DFT results

Crystal, Symmetry, System, Method, Theoretical energy gap [eV], experimental value
Mg2ZnO3, "P-3m1, trigonal", (0001) in-plane biaxial strain of +1.5%, WC, 3.0, -
Cd2SSe, "P3m1, trigonal", -, PBEsol, 0.7, -
orthorhombic silicon(IV) sulfide, -, -, GW (G₀W₀@PBE), 4.4, -
As3N5, "Imm2, orthorhombic", "biaxially strained by +2.4% in the (100) plane, cell otherwise fixed", PBE0@PBE, 3.0, -
Cd5ZnS6, "R3, rhombohedral", (0001) in-plane biaxial strain of -1%, PBE+D3(BJ), 1.3, -
AlB2N3, "R32, rhombohedral", -, HSE06, 2.5, -
vanadia, "Pmmn, orthorhombic", +2% uniaxial strain parallel to [100], HSE06, 2.8, "unstrained V2O5 (layered bulk V2O5, Pmmn): optical gap = 2.35 eV (optical measurement from earlier literature)"
copper(I) gallium oxide, "Cmc21, orthorhombic", +1.6% axial strain along [001] at fixed cross-section, LDA, 0.0, unstrained CuGaO2 (delafossite): optical gap = 3.6 eV (direct absorption edge)
potassium metaantimonate, "R-3, rhombohedral", cell parameters taken from AgSbO3, PBE0@PBE, 5.3, -
InGaSeTe, "Ima2, orthorhombic", (001) in-plane biaxial strain of +2%, PBE, 0.0, -
2H-WSe2, P63/mmc, -, rev-vdW-DF2, 0.9, band gap = 1.2 eV (2H)
W2S3Se, "P-3m1, trigonal", -, LDA (VWN), 0.6, -
NaCuS, "P4/nmm, tetragonal", "biaxially strained by +3% in the (001) plane, cell otherwise fixed", PBEsol, 0.2, -
monoclinic HfO2, P21/c, -, PBEsol, 4.0, band gap = 5.8 eV (monoclinic)
Cd2Sc2InGaO8, "C2/m, monoclinic", (010) in-plane biaxial strain of -3%, WC, 1.7, -
CoPt3GeSi3, "Pm, monoclinic", (010) in-plane biaxial strain of +1%, r2SCAN+rVV10, 0.0, -